First-principles data

Compound, Space group, experiment, Method, Remark, Result
hexagonal holmium manganite, P6₃cm, -, BLYP, -, elastic constant C33 298 GPa; elastic constant C44 91.2 GPa; elastic constant C66 58.6 GPa
C14 zirconium dialuminide, -, "a = 5.282, c = 8.748 Å (Zn2Mg type)", PBE, -, lattice constant a 5.294 Å; lattice constant c 8.768 Å
MnV2O4, Fd-3m, -, revPBE, -, calculated band gap 0.00 eV
AlB2-type yttrium diboride, -, volume 11.98 Å³/atom (diffraction), vdW-DF3-opt2, -, volume 12.0 Å³/atom
LiSrBO3, P21/c, -, BEEF-vdW, -, formation energy -2.70 eV/atom
orthorhombic CuFe₂S₃, -, -, PBE0, -, elastic constant C33 103 GPa; elastic constant C44 23.4 GPa; elastic constant C66 18.5 GPa
RhSn2, I4/mcm, -, vdW-DF3-opt2, -, formation energy -0.39 eV/atom
tetragonal zircon BVO, I4₁/amd, -, rev-vdW-DF2, -, isotropic shear modulus 35.4 GPa; isotropic Young's modulus 96.6 GPa; isotropic Poisson's ratio 0.363; elastic constant C11 197 GPa; elastic constant C12 42.4 GPa; elastic constant C13 85.2 GPa
ε-FeSi, P213, "bulk modulus 168 GPa (B20 cubic, 300 K, high-pressure powder XRD)", "PBEsol, Reuss's bound at 300 K, on the crystal relaxed again in that", -, bulk modulus 230 GPa
La₃CuO₂S₃, Pnma, -, PBEsol, -, formation energy -2.48 eV/atom
MgAgAs-type ErPdSb, -, -, HSE06, -, volume 23.0 Å³/atom
C15 YFe₂, -, "ordered moment 1.77 μB (MgCu2 type, for Fe)", revPBE+D3, -, spin moment of Y 0.31 μB; spin moment of Fe 1.84 μB
barium titanium germanate (Ba₂TiGe₂O₈), Cmm2, -, r²SCAN, -, static dielectric constant 21.2
tetragonal dimolybdenum nitride, -, Mo2N (phase not stated): bulk modulus 301 GPa, PBEsol, -, bulk modulus 322 GPa
wolframite-type magnesium tungsten oxide, P2/c, "band gap 4.06 eV (wolframite, direct, optical absorption)", optB88-vdW, -, calculated least direct gap 3.37 eV
anti-ReO3 copper(I) nitride, -, "Cu3N (cubic anti-ReO3, Pm-3m): highest zone-centre phonon 629.1 cm⁻¹ (film, FTIR reflectivity and transmissivity)", revPBE+D3, without LO-TO splitting, highest zone-center phonon 687 cm-1
Ba₃Er₂P₄S₁₆, Pbcn, "a = 19.078, b = 10.241, c = 12.568 Å (293 K, diffraction, on the paper's own axes)", LDA, -, lattice constant a 18.595 Å; lattice constant b 10.020 Å; lattice constant c 12.302 Å
molybdenum tribromide (MoBr₃), Pmmn, -, PBEsol, -, spin moment of Mo 1.45 μB
Na3WO4Cl, P4/nmm, "volume 16.83 Å³/atom (293 K, diffraction)", B3LYP, -, volume 17.1 Å³/atom
cubic disodium tungstate, -, "static permittivity 5.8 (ceramic, microwave frequency, cold sintered, >92% dense)", BLYP, -, static dielectric constant 6.6
pyromorphite (lead chlorophosphate), -, "refractive index 2.058 (pyromorphite, at 589 nm), size of the birefringence 0.01 (pyromorphite, at 589 nm, uniaxial negative)", HSE06+D3, "of the electrons alone, at long wavelengths", refractive index 1.99; birefringence 0.000852
Co₂Al₅, P6₃/mmc, formation enthalpy -70 kcal/mol (hexagonal), vdW-DF-cx, -, formation energy -0.46 eV/atom
GdAs, Fm-3m, volume 25.08 Å³/atom (diffraction), BEEF-vdW, -, volume 26.2 Å³/atom
thorium oxysulfide (ThOS), P4/nmm, "band gap 2.22 eV (single crystal, single-crystal optical absorption)", "r2SCAN, corrected for spin-orbit coupling", -, calculated least direct gap 1.41 eV
dicalcium cuprate (Ca₂CuO₃), Immm, -, BEEF-vdW, -, elastic constant C33 228 GPa; elastic constant C44 99.5 GPa; elastic constant C66 30.2 GPa
B20 FeGe, P213, "ordered moment 1 μB (cubic B20, for Fe, quoted from earlier work)", optB86b-vdW, -, spin moment of Fe 1.13 μB
galena (lead(II) sulfide), -, "a = 5.936 Å (cubic, 299 K)", PBE0, -, lattice constant a 5.966 Å
Ag₂PdO₂, Immm, -, HSE06+D3, -, formation energy -0.17 eV/atom
M-type hexaferrite PbFe₁₂O₁₉, -, volume 10.44 Å³/atom (diffraction), PBEsol, -, volume 9.2 Å³/atom
B1 rubidium chloride, -, "bulk modulus 16.21 GPa (NaCl structure, 298 K, from single-crystal elastic constants)", vdW-DF2, -, bulk modulus 17 GPa
2H-WSe2, P63/mmc, highest zone-centre phonon 310 cm⁻¹ (resonant Raman scattering), OFR2, without LO-TO splitting, highest zone-center phonon 306 cm-1
chalcopyrite lithium indium telluride, -, "a = 6.419, c = 12.486 Å (tetragonal)", rVV10, -, lattice constant a 6.514 Å; lattice constant c 12.887 Å